DFT results

We ran r2SCAN+rVV10 on orthorhombic Ni4In6BiSb (Amm2) and found that its cell volume per atom is 19 Å3/atom.
When wurtz-stannite Ag2HgGeS4 is calculated with DFT (PBEsol), the cell volume per atom is 22 Å3/atom.
When FeNiTe (P-3m1) is calculated with r2SCAN+rVV10, the cell volume per atom is 18 Å3/atom.
We ran DFT (PBEsol) on FeCo3Ni2 (C2/m) and found that its cell volume per atom is 11 Å3/atom.
We ran DFT (PBEsol) on Ca3CuN2S (P4/mmm) and found that its cell volume per atom is 17 Å3/atom.
We ran r2SCAN+D3(BJ) on monoclinic PdNb2S4Se2 (C2/m) and found that its cell volume per atom is 20 Å3/atom.
When trigonal Hg3InGa2Te3I3 (P31m) is calculated with rVV10, the cell volume per atom is 36 Å3/atom.
We ran DFT (PBEsol) on trigonal ordered In0.25Al0.75As0.75Sb0.25 (P3m1) and found that its cell volume per atom is 26 Å3/atom.
We ran HSE06 hybrid DFT on LaLu3Co2Sn5 (Cm) and found that its cell volume per atom is 23 Å3/atom.
We ran r2SCAN meta-GGA on Al5As2P2Sb (Imm2) and found that its cell volume per atom is 23 Å3/atom.
We ran r2SCAN meta-GGA on trigonal AlGeO3 (P-31m) and found that its cell volume per atom is 12 Å3/atom.
We ran r2SCAN meta-GGA on orthorhombic MnGe2 (Fmmm) (remark: doubtful) and found that its cell volume per atom is 16 Å3/atom.
We ran PET-OMAD-S+D3(BJ) (machine-learned potential) on rhombohedral BiI3 and found that its cell volume per atom is 38 Å3/atom. Measurements on it find a volume of 42.23 Å³/atom (diffraction).
We ran r2SCAN meta-GGA on Ca5Mg4Al (P4/mmm) and found that its cell volume per atom is 30 Å3/atom.
When La4Cu6ZnCdSn8 (I-42m) is calculated with MS2, the cell volume per atom is 22 Å3/atom.
When rhombohedral ordered GaSe0.5S0.5 (R3m) is calculated with DFT-LDA, the cell volume per atom is 22 Å3/atom.